Simulation summary

Formula & Space group & Case & experiment & Functional & Remark & Result \\
\hline
Mn1 Ti1 W1 & I4mm & - & - & PBEsol & - & calculated band gap 0.00 eV \\
Pd2 Ru1 Sc4 Zn1 & R-3m & - & - & PBEsol & - & bulk modulus 118 GPa \\
Cs1 F6 Os1 & R-3m & -0.5% axial strain in the [1-100] direction & - & AM05 & - & volume 18.8 Å³/atom \\
Co4 Si4 Ta1 Ti3 & Pmm2 & in the unit cell of Ti3TaCo4Al4 & - & r2SCAN & - & density of states within about 0.4 eV of the Fermi level 0.660 states/eV per atom; spin polarisation near the Fermi level -19.31 %; largest spin moment on one atom 1.647 μB \\
Ru2FeAl & Fm-3m & +1.6% biaxial strain in the (110) plane & - & PBEsol & not the ground state & volume 13.1 Å³/atom \\
Al6 Ni5 & Immm & (001) plane strained biaxially by -1% & - & MVS & - & density of states within about 0.4 eV of the Fermi level 0.392 states/eV per atom \\
O & C2/m & at 6 GPa & - & RS-DDH & - & calculated band gap 1.72 eV \\
delafossite InAgO2 & R-3m & - & smallest direct gap = 3.0 eV (3-layer polytype, powder, diffuse reflectance) & HSE06 & - & calculated smallest direct gap 2.539 eV \\
Na3InCl6 & R3 & - & - & HSE06 & doubtful & hole mass (harmonic mean over directions) 3.458 m_e \\
C4 Ti1 V2 W1 & C2/m & - & - & r²SCAN+D3(BJ) & - & density of states within about 0.2 eV of the Fermi level 0.424 states/eV per atom \\
C6H16CoN10O8 & P-1 & +3.6% equibiaxial strain in (001), other strain components zero & - & optPBE-vdW & - & magnetic moment 0.07 μB/atom \\
Al3 La2 Pd4 Si1 & P-4m2 & - & - & r2SCAN & - & lattice constant a 4.384 Å; lattice constant c 10.08 Å; density 6.965 g/cm³; mean distance to the nearest neighbour 2.676 Å \\
Hf3 Si4 Ta4 Ti1 & Amm2 & - & - & LDA & - & density of states within about 0.4 eV of the Fermi level 0.518 states/eV per atom \\
C12H16CdN2S8 & C2/m & - & - & r²SCAN+D3(BJ)-ATM & - & calculated smallest direct gap 1.598 eV \\
Fe1 Ir2 Mg1 & Fm-3m & - & - & PBEsol+SOC & - & magnetic moment 0.99 μB/atom \\
MnSn2TaO8 & Immm & - & - & r²SCAN+rVV10 & - & magnetic moment 0.33 μB/atom \\
Al4 As3 Ga1 P2 & R3m & shear strain of +1.8% between the [11-20] and [0001] directions & - & r2SCAN & - & calculated band gap 1.52 eV \\
F4 La2 Sr1 Te2 & I4/mmm & +2% axial strain in the [001] direction & - & HSE06 & - & lattice constant a 4.210 Å; lattice constant c 21.66 Å; density 6.029 g/cm³; mean distance to the nearest neighbour 2.719 Å; shortest distance from La to its first shell of neighbours 2.645 Å; longest distance from La to its first shell of neighbours 2.645 Å \\
TiMo2SiN2 & P4mm & - & - & BEEF-vdW & - & density of states within about 0.2 eV of the Fermi level 0.917 states/eV per atom \\
Cs2Cd2AsBi & P4mm & - & - & r2SCAN & - & lattice constant a 4.879 Å; lattice constant c 8.941 Å; density 6.044 g/cm³; mean distance to the nearest neighbour 3.191 Å \\
C1 Ge6 Si6 Sn1 & R3m & - & - & r2SCAN & - & density of states within about 0.4 eV of the Fermi level 0.095 states/eV per atom \\
S2 Se2 Ta1 W1 & Pm & - & - & LDA & - & density of states within about 0.4 eV of the Fermi level 0.345 states/eV per atom \\
Cs2 F6 Li1 N1 & Fm-3m & - & - & r²SCANh & - & calculated smallest direct gap 4.090 eV \\
FeCu12In3 & P4/mmm & +3% uniaxial strain along [100] & - & r2SCAN & - & density of states within about 0.4 eV of the Fermi level 0.385 states/eV per atom; spin polarisation near the Fermi level -28.86 %; largest spin moment on one atom 2.984 μB; uniaxial stress, positive in tension 1.190 GPa \\